DFT results

Q: What does GGA-PBEsol give for Cd3SeTe2 [Imm2] (+2.4% shear, axes [010] and [100])?
A: The direction-averaged hole mass mh (harmonic mean) is 0.129 m_0, the elastic strain energy is 0.495 meV per atom and the shear stress component is 0.214 GPa.

Q: What does r²SCAN give for CaCl2 [P42/mnm]?
A: The direction-averaged hole mass mh (harmonic mean) is 2.137 m_0 and the melting temperature Tm is 994.3 K.
In experiments on it, the melting point is 1045 K (quoted from Patnaik).

Task: estimate the r²SCAN result for TiO2 [Fm-3m] (in the unit cell of ZrO2).
Answer: direction-averaged hole mass mh (harmonic mean) 0.575 m_0
Experiment gives unstrained TiO2 (anatase, I41/amd) a hole mass of 0.8 m_e.

Task: estimate the GGA-PBE result for Ca2ScNbO6 [I4/m] (remark: doubtful).
Answer: direction-averaged hole mass mh (harmonic mean) 0.826 m_0

Task: estimate the rev-vdW-DF2 result for ottemannite Sn2S3 [Pnma] (+1.5% shear strain between [010] and [001]).
Answer: direction-averaged hole mass mh (harmonic mean) 0.719 m_0, elastic strain energy 0.310 meV per atom and shear stress component 0.285 GPa

Q: What does GGA-PBE give for PbSrHf2O6 [I-42m] (remark: doubtful)?
A: The direction-averaged hole mass mh (harmonic mean) is 2.036 m_0.

Task: estimate the LDA result for theta-Al2O3 (+1.5% shear, axes [010] and [100]).
Answer: direction-averaged hole mass mh (harmonic mean) 3.912 m_0, elastic strain energy 0.794 meV per atom and shear stress component 1.829 GPa

Q: What does GGA-PBEsol give for YAlO3 [R32] (uniaxially strained by -3% along [0001], zero transverse strain) (remark: doubtful)?
A: The direction-averaged hole mass mh (harmonic mean) is 1.683 m_0.

Task: estimate the LDA result for BAl5N5P [P3m1] (uniaxially strained by +1.6% along [0001]).
Answer: direction-averaged hole mass mh (harmonic mean) 0.396 m_0, elastic strain energy 2.777 meV per atom and longitudinal stress in uniaxial tension (+) or compression (−) 5.683 GPa

Q: What does GGA-PBEsol give for HfZr2TiO8 [Pm] (remark: doubtful)?
A: The direction-averaged hole mass mh (harmonic mean) is 1.579 m_0.

Q: What does AM05 give for ScIn3O6 [P-3m1] (remark: doubtful)?
A: The direction-averaged hole mass mh (harmonic mean) is 2.427 m_0.

Q: What does GGA-PBEsol give for InNbO4 [Cmmm] (+1% biaxial strain parallel to (001))?
A: The direction-averaged hole mass mh (harmonic mean) is 1.957 m_0, the elastic strain energy is 2.086 meV per atom and the avg. in-plane stress (+ = tension) is 3.043 GPa.

Q: What does GGA-PBE give for InF3 [Pm-3m] (-3% biaxial strain in the (110) plane) (remark: doubtful)?
A: The direction-averaged hole mass mh (harmonic mean) is 2.774 m_0 and the elastic strain energy is 16.01 meV per atom.

Q: What does GGA-PBE give for zinc-blende CdTe [F-43m]?
A: The direction-averaged hole mass mh (harmonic mean) is 0.139 m_0.
Experiment gives it a hole mass of 0.72 m_e.

Task: estimate the r²SCAN+D3(BJ) result for Na2Nb2O3Se3 [R3].
Answer: direction-averaged hole mass mh (harmonic mean) 0.656 m_0

Q: What does r²SCAN give for ordered W0.5Mo0.5O3 [P4cc] (-1.5% biaxial strain parallel to (001))?
A: The direction-averaged hole mass mh (harmonic mean) is 1.199 m_0, the elastic strain energy is 4.155 meV per atom and the avg. in-plane stress (+ = tension) is -3.064 GPa.